Simulation summary

| Compound | Symmetry | System | lab value | Functional | Remark | Result |
|---|---|---|---|---|---|---|
| tetragonal Zr2AlLiO6 | P4/mmm | - | - | DFT (r2SCAN) | - | theoretical Eg (direct) 0.644 eV |
| hcp copper | P63/mmc | - | Cu (cubic, Fm-3m): density 8.96 g/cm³ (298 K) | DFT-PBEsol | - | D_calc 9.286 g/cm^3; average distance from each atom to its closest neighbor 2.523 Å; unit-cell edge length a 2.524 Å; cell parameter along the c axis 4.119 Å; shortest interatomic distance involving Cu 2.523 Å |
| α-quartz silica | P3221 | - | shear modulus 29.47 GPa (quartz, single crystal, AT-cut plate, thickness-shear mode), Young's modulus 76 GPa (quartz, single crystal, whisker, tensile along whisker axis), C11 86.8 GPa (experiment quoted from Kushibiki et al.), C12 7.04 GPa (quartz, single crystal), C13 11.91 GPa (quartz, single crystal, constant electric field), C33 107 GPa (quartz, single crystal, adiabatic) | DFT-PBEsol | doubtful: the cell is unstable against strain in DFT | modulus of rigidity (Hill average) 39.51 GPa; aggregate Young's modulus Y (VRH) 81.95 GPa; elastic stiffness coefficient c11 74.94 GPa; elastic stiffness coefficient c12 2.86 GPa; elastic stiffness coefficient c13 5.68 GPa; elastic stiffness coefficient c33 88.44 GPa |
| V3Se4S2 | - | sheet | - | DFT-PBEsol | - | average distance from each atom to its closest neighbor 2.384 Å; vertical distance between the top and bottom atoms 3.205 Å; unit-cell edge length a 5.576 Å; length of lattice vector b 9.662 Å; average distance from the V site to its 6 nearest neighbors 2.420 Å |
| rhombohedral GaAgOTe | R3m | at 2 GPa | - | MACE-MPA-0 (machine-learned potential) | doubtful: it relaxed to a cell whose proportions differ from the given one's by over 8% | V/N 20 A^3/atom |
| trigonal Sn2SiGe3 | P3m1 | under biaxial strain of -1% in the (0001) plane | - | DFT (LDA) | - | V/N 25 A^3/atom |
| rhombohedral TaLi7O6 | R3 | under biaxial strain of +1% in the (0001) plane | - | DFT (r2SCAN) | - | theoretical Eg 4.9 eV |
| orthorhombic BiGaNi6 | Pmm2 | under biaxial strain of +1.5% in the (010) plane | - | DFT-PBE | - | longest Ni–neighbour distance in the first coordination sphere 2.856 Å; lattice strain Δd/d0 of the (010) planes -1.485 % |
| hexagonal NbTa2HfN4 | P-6m2 | under biaxial strain of +1.2% in the (0001) plane | - | PET-OMat-S (machine-learned potential) | - | V/N 11 A^3/atom |
| orthorhombic Mo2WSi6 | C222 | +1.5% biaxial (010) strain at constant perpendicular cell length | - | HSEsol | - | theoretical Eg 0.5 eV |
| trogtalite (cobalt diselenide) | - | - | band gap 0 eV (a metal, no gap) | HSE03 | - | theoretical Eg 0.0 eV |
| trigonal AlGaBN3 | P3m1 | - | - | PBE0 | - | theoretical Eg 5.3 eV |
| orthorhombic Ge5S2Se3 | Immm | - | - | MACE-MPA-0 (machine-learned potential) | - | formation energy per atom -0.2 eV atom⁻¹ |
| BaCaTi2O6 | Imm2 | -2% uniaxial strain along [100] | - | DFT-PBE | - | E_strain 3.643 meV/atom; uniaxial stress σ (positive in tension) -4.499 GPa |
| rhombohedral HgBaTe2 | R-3m | lattice parameters set to PbHgTe2 values | - | DFT-PBEsol | - | average distance from each atom to its closest neighbor 3.037 Å; average distance from the Ba site to its 6 nearest neighbors 3.267 Å |
| rhombohedral AlCu2Pt | R-3m | - | - | DFT-PBEsol | - | density of states N(E) averaged over approximately EF ± 0.2 eV 0.290 states/eV per atom |
| kyanite (Al2SiO5) | P-1 | +1% uniaxial strain along [001] | - | DFT-PBE | - | average electron effective mass 0.40 m₀ |
| 2H-silicon carbide | - | wurtzite input cell | volume 10.34 Å³/atom (diffraction) | Tersoff (force field) | - | V/N 10 A^3/atom |
| rhombohedral Mn4Fe3CaO12 | R-3 | - | - | PBE+U | - | unit-cell edge length a 10.61 Å; cell parameter along the c axis 6.473 Å |
| orthorhombic SnSiO4 | Pnc2 | - | - | HSE06@PBE | - | theoretical Eg (direct) 4.473 eV |
| tetragonal AlCoAgTi | P4mm | - | - | MACE-MPA-0 (machine-learned potential) | - | V/N 15 A^3/atom |
| tetragonal MnCuSb | I-4m2 | -4.5% uniaxial deformation along [100], cell otherwise fixed | unstrained MnCuSb (F-43m): band gap 0 eV (a metal, no gap) | DFT-PBEsol | - | theoretical Eg 0.0 eV |
| orthorhombic Zn3MgO4 | Amm2 | [001] axis strained uniaxially by +0.75% | - | DFT-PBE | - | E_strain 0.219 meV/atom; uniaxial stress σ (positive in tension) 0.856 GPa |
| monoclinic Re4S5Se3 | Pm | - | - | optB88-vdW | - | density of states N(E) averaged over approximately EF ± 0.4 eV 0.300 states/eV per atom |
| cubic VAlO3 | Pm-3m | - | - | DFT (LDA) | - | V/N 9 A^3/atom |
| rhombohedral HfSnZn2O6 | R3 | - | - | MACE-MPA-0 (machine-learned potential) | - | wavenumber of the lowest-lying optical phonon at the Brillouin zone centre (negative if imaginary) 37.57 cm⁻¹ |
| tetragonal titanium dioxide | P42/mnm | lattice parameters set to SnO2 values | unstrained TiO2 (anatase, I41/amd): electron mass 1 m_e (single crystal) | DFT-PBEsol | doubtful | average electron effective mass 1.04 m₀ |
| orthorhombic zirconium germanate | Cmmm | - | - | DFT-PBE | doubtful | wavenumber of the lowest-lying optical phonon at the Brillouin zone centre (negative if imaginary) 132.0 cm⁻¹; average high-frequency dielectric constant 4.968; orientationally averaged refractive index in the long-wavelength limit 2.229 |
| In2NSb | P-4m2 | - | - | DFT (LDA) | - | elastic stiffness coefficient c11 41.45 GPa; elastic stiffness coefficient c12 108.0 GPa; elastic stiffness coefficient c13 71.97 GPa; elastic stiffness coefficient c33 76.48 GPa; elastic stiffness coefficient c44 15.31 GPa |
| rhombohedral LiKBrI | R3m | at 1.5 GPa | - | DFT-PBE | - | unit-cell edge length a 4.311 Å; cell parameter along the c axis 22.22 Å; D_calc 3.522 g/cm^3; average distance from each atom to its closest neighbor 2.984 Å; average distance from the Li site to its 6 nearest neighbors 2.922 Å |
| monoclinic Ir3Mn3La2Ge4 | P2/m | under biaxial strain of +0.75% in the (001) plane | - | DFT-PBEsol | - | longest Ge–neighbour distance in the first coordination sphere 2.539 Å; lattice strain Δd/d0 of the (001) planes -0.563 % |
| orthorhombic Al2NbTi | Amm2 | - | - | SCAN | doubtful: it includes the strain energy of another functional's geometry | formation energy per atom -0.4 eV atom⁻¹ |